First-principles data

Task: estimate the r²SCAN+D3(BJ) result for Hf3S2SeTe3 in R3.
Answer: volume per atom 27 Å³ per atom

Task: estimate the AM05 result for RhCd2 in #123.
Answer: volume per atom 20 Å³ per atom

Task: estimate the PBEsol result for Mg2NiAu in Fm-3m.
Answer: volume per atom 15 Å³ per atom

Task: estimate the PET-OMat-S (machine-learned potential) result for TlCu3S2 in C2/m.
Answer: volume per atom 18 Å³ per atom

Q: What does r2SCAN give for HgMg2S2Se in #160?
A: The volume per atom is 25 Å³ per atom.

Task: estimate the r2SCAN result for AgCu2 in Immm (remark: doubtful: it relaxed to a cell whose proportions differ from the given one's by over 8%).
Answer: volume per atom 13 Å³ per atom

Task: estimate the MACE-MPA-0 (machine-learned potential) result for BaSr3CaTe5 in #8.
Answer: volume per atom 38 Å³ per atom

Task: estimate the BEEF-vdW result for Zn3GaAlO6 in #160.
Answer: volume per atom 11 Å³ per atom

Q: What does rev-vdW-DF2 give for TeAsBr in #156?
A: The volume per atom is 29 Å³ per atom.

Task: estimate the PET-OMat-S (machine-learned potential) result for Ba3Pt3AlZn2In3 in Cm.
Answer: volume per atom 27 Å³ per atom

Task: estimate the LDA result for MgCdS2 in I-42d.
Answer: volume per atom 23 Å³ per atom

Task: estimate the r2SCAN result for θ-Al2O3 in #12.
Answer: volume per atom 9 Å³ per atom
As measured, it has a volume of 9.37 Å³/atom (diffraction).

Q: What does r²SCAN+SOC give for NaCaCdInBr6 in #146?
A: The volume per atom is 32 Å³ per atom.

Task: estimate the PBEsol result for B2PSb in R3m.
Answer: volume per atom 15 Å³ per atom

Q: What does LAK give for MgSnPAs in #9?
A: The volume per atom is 27 Å³ per atom.

Task: estimate the PBEsol result for Cs2PbCl2At2 in I4/mmm (-2% uniaxial strain along [110]).
Answer: volume per atom 43 Å³ per atom

Q: What does LDA give for ScIrGa in #187?
A: The volume per atom is 16 Å³ per atom.

Task: estimate the PBEsol result for ScAuIn in #216.
Answer: volume per atom 22 Å³ per atom

Q: What does PBEsol give for WO3 in Pbcm?
A: The volume per atom is 14 Å³ per atom.
Measurements on WO3 (P21/c) find a volume of 13.22 Å³/atom (diffraction).

Q: What does HISS give for Ni3PdC in #221?
A: The volume per atom is 11 Å³ per atom.

Q: What does r2SCAN give for Ba3GeO5 in #215?
A: The volume per atom is 19 Å³ per atom.

Task: estimate the r²SCAN+rVV10 result for gamma′-Ni3Al (+0.8% biaxial strain in the (001) plane).
Answer: volume per atom 11 Å³ per atom

Task: estimate the PBEsol result for Mo2Si3C5 in #160 (+1% biaxial strain in the (0001) plane).
Answer: volume per atom 11 Å³ per atom

Task: estimate the PET-OMAD-S (machine-learned potential) result for LuMgNO in #123 (+1% biaxial strain in the (110) plane).
Answer: volume per atom 12 Å³ per atom